Simulation summary

At the SG4 level, the (0 0 1) face of Ga4CoCa [Pmma, #51] (6.8 Å thick film) shows a WF of 3.1 eV. According to PBEsol, Ge substituting for As (site 1 of 2) in Be2Si2PAs3 [C2] (16.7% Ge) has a computed largest energy gap near the Fermi level of 0.239 eV and a computed HOMO-LUMO gap of 0.000 eV. At the PET-OMat-S (machine-learned potential) level, orthorhombic beryllium silicon nitride [Pna2_1, #33] shows a mean atomic volume of 9 Å³ per atom. In the lab, BeSiN2 (Pna21) shows a volume of 8.36 Å³/atom (diffraction). At the r2SCAN+D3(BJ)-ATM level, a neutral Pt-on-Br antisite in Cs2PtCl2Br2 [Pmm2] (28-atom cell) shows a total magnetization of the cell of 1 μB and a maximum local spin moment of 0.615 μB. At the LDA level, the (10-10) face of GaCu2Zr [P6_3/mmc, #194] (7.2 Å thick film) shows a WF of 4.2 eV. At the HSE06+BSE level, RbCdSbBr6 [P312] shows an E_b^exc of the direct-exciton ground state of 0.794 eV, an E_X (lowest bright state) of 3.000 eV and a refractive index at 589 nm including excitonic effects of 2.316. According to HSE06, the (1 0 0) face of VNb2HfC4 [I4/mmm, #139] (6.6 Å thick film) (remark: doubtful: it includes the strain energy of another functional's geometry) has a surface energy per unit area of 1.4 J m⁻². At the PBEsol level, substitutional Sb on the Se site in Zn3MgSe4 [P-43m, #215] (1/16 substitution) shows a computed largest energy gap near the Fermi level of 0.962 eV and a computed HOMO-LUMO gap of 0.000 eV.